Simulation summary

trigonal Hg3InGa2Te3I3 (space group P31m)
functional: MACE-MPA-0+D3(BJ) (machine-learned potential)
mean atomic volume: 33.8 A^3/atom

monoclinic Cu2BeGeSe3Te (space group Cm)
functional: DFT (PBEsol)
mean atomic volume: 21.2 A^3/atom

rhombohedral NaNbO3 (space group R3c)
functional: DFT-LDA
mean atomic volume: 11.5 A^3/atom
measured: volume 11.93 Å³/atom (84 K, diffraction)

monoclinic CSi7 (space group C2/m)
functional: r²SCAN-L
mean atomic volume: 18.7 A^3/atom

hexagonal Zr3Co2PtAl3 (space group P-62m)
functional: MACE-MPA-0 (machine-learned potential)
mean atomic volume: 16.5 A^3/atom

Cs2CdTiO4 (space group I-4)
functional: MACE-MPA-0 (machine-learned potential)
mean atomic volume: 21.4 A^3/atom

tetragonal BaAg2O2 (space group I4_1/amd)
functional: AM05
mean atomic volume: 18.3 A^3/atom

tetragonal Nb5Te4 (space group I4/m)
functional: DFT (PBEsol)
mean atomic volume: 21.3 A^3/atom
measured: volume 21.63 Å³/atom (diffraction)